GGA-PBE gives PbBeAs₂ (R3m, No. 160) (-2.4% uniaxial strain along [11-20]) a density of states within about 0.2 eV of the Fermi level of 0.130 states/eV per atom, an energy relative to the unstrained cell of 3.707 meV/atom and a uniaxial stress, positive in tension of -1.977 GPa.
r2SCAN meta-GGA predicts that AlLa₃ (Pm3̄m, No. 221) has a density of states within about 0.2 eV of the Fermi level of 1.250 states/eV per atom and a mean Fermi velocity of 3.361 10⁵ m/s.
GGA-PBE gives WMoN2 (P-3m1) (+3% biaxial strain in the (0001) plane) a density of states within about 0.2 eV of the Fermi level of 0.460 states/eV per atom, a mean Fermi velocity of 6.811 10⁵ m/s and a mean in-plane stress, positive in tension of 17.74 GPa.
BLYP predicts that Ni₂PdPt (C2/m, No. 12) (-2% uniaxial strain along [100]) has a density of states within about 0.2 eV of the Fermi level of 1.517 states/eV per atom, a mean Fermi velocity of 2.389 10⁵ m/s, a spin polarisation near the Fermi level of -74.60 %, a largest spin moment on one atom of 0.820 μB, an energy relative to the unstrained cell of 3.401 meV/atom and a uniaxial stress, positive in tension of -3.921 GPa.
TPSS predicts that NiPt₂CoSi₄ (Pm, No. 6) (-3% biaxial strain in the (010) plane) (remark: doubtful: the average over energy may be far from the value at the Fermi level itself, and can even change the other way) has a density of states within about 0.2 eV of the Fermi level of 0.284 states/eV per atom.
GGA-PBEsol gives HfSnS4 (P-4m2) (at 6 GPa) a density of states within about 0.2 eV of the Fermi level of 0.102 states/eV per atom.
r2SCAN meta-GGA predicts that B2 AlRh (Pm3̄m, No. 221) has a density of states within about 0.2 eV of the Fermi level of 0.242 states/eV per atom, a mean Fermi velocity of 6.124 10⁵ m/s, a shear modulus (Hill average) of 106.2 GPa, a Young's modulus (Hill average) of 273.7 GPa, an elastic constant C11 of 331.2 GPa and an elastic constant C12 of 159.1 GPa.
LDA (VWN) gives PtVS₂Se₂ (P2/m, No. 10) a density of states within about 0.2 eV of the Fermi level of 0.488 states/eV per atom, a spin polarisation near the Fermi level of 65.55 % and a largest spin moment on one atom of 1.106 μB.
LDA (VWN) gives NiCoFe₂ (P2/m, No. 10) a density of states within about 0.2 eV of the Fermi level of 1.091 states/eV per atom, a mean Fermi velocity of 2.501 10⁵ m/s, a spin polarisation near the Fermi level of -55.54 % and a largest spin moment on one atom of 2.469 μB.
GGA-PBE gives Mg3GaN (Pm-3m) a density of states within about 0.2 eV of the Fermi level of 0.311 states/eV per atom, a shear modulus (Hill average) of 51.77 GPa, a Young's modulus (Hill average) of 125.3 GPa, an elastic constant C11 of 126.5 GPa, an elastic constant C12 of 45.03 GPa and an elastic constant C44 of 60.80 GPa.
DFT-LDA gives ordered Ta₀.₅Nb₀.₅Ru₃ (P4/mmm, No. 123) (+0.8% biaxial strain in the (001) plane) a density of states within about 0.2 eV of the Fermi level of 1.119 states/eV per atom and a mean in-plane stress, positive in tension of 3.045 GPa.
r2SCAN meta-GGA predicts that body-centered cubic Ti (at 3 GPa) has a density of states within about 0.2 eV of the Fermi level of 2.128 states/eV per atom and a mean Fermi velocity of 3.128 10⁵ m/s.
r²SCAN+D3(BJ) gives In3GaN3As (Pm) a density of states within about 0.2 eV of the Fermi level of 0.103 states/eV per atom.
PW91 predicts that fcc Ir (Fm-3m) has a density of states within about 0.2 eV of the Fermi level of 0.892 states/eV per atom and a mean Fermi velocity of 8.060 10⁵ m/s.
GGA-PBE gives a sheet of TaMoTe4 a density of states within about 0.2 eV of the Fermi level of 0.327 states/eV per atom.
GGA-PBEsol predicts that SnAgLi₂ (Fm3̄m, No. 225) has a density of states within about 0.2 eV of the Fermi level of 0.285 states/eV per atom and a mean Fermi velocity of 10.81 10⁵ m/s.
r2SCAN meta-GGA predicts that α-MoSi2 (I4/mmm) has a density of states within about 0.2 eV of the Fermi level of 0.070 states/eV per atom, a shear modulus (Hill average) of 195.8 GPa, a Young's modulus (Hill average) of 452.6 GPa, an energy relative to the P6222 structure of -30.65 meV/atom, a Poisson's ratio (Hill average) of 0.156 and a longitudinal speed of sound in a polycrystal of 8.736 km/s. As measured, it has a shear modulus of 166.5 GPa (tetragonal, about 96% dense, 6.041 g/cc), a Young's modulus of 405 GPa (ceramic, about 5% porosity) and a Poisson's ratio of 0.15 (single crystal, ultrasonic pulse echo at room temperature).
DFT-LDA predicts that SnMg₂ (Fm3̄m, No. 225) (on the lattice of Mg2Ge) (remark: doubtful) has a density of states within about 0.2 eV of the Fermi level of 0.059 states/eV per atom.
PW91 predicts that BaSrAl7Ge (P4mm) (+2% biaxial strain in the (001) plane) has a density of states within about 0.2 eV of the Fermi level of 0.338 states/eV per atom.
GGA-PBE predicts that NiPtGe₂ (Pmc2₁, No. 26) has a density of states within about 0.2 eV of the Fermi level of 0.299 states/eV per atom.
PBE+U gives TiBiO₃ (Pm3̄m, No. 221) (at 4 GPa) a density of states within about 0.2 eV of the Fermi level of 0.448 states/eV per atom.
GGA-PBEsol predicts that Mo₂Ta (Fmmm, No. 69) has a density of states within about 0.2 eV of the Fermi level of 0.502 states/eV per atom and a mean Fermi velocity of 7.811 10⁵ m/s.
LAK predicts that Sn₂Ag (P6/mmm, No. 191) has a density of states within about 0.2 eV of the Fermi level of 0.382 states/eV per atom and a mean Fermi velocity of 9.773 10⁵ m/s.
r2SCAN meta-GGA predicts that Nb2Cr2CN (P4mm) (-1.5% biaxial strain in the (001) plane) has a density of states within about 0.2 eV of the Fermi level of 0.356 states/eV per atom, an energy relative to the unstrained cell of 11.16 meV/atom and a mean in-plane stress, positive in tension of -10.97 GPa.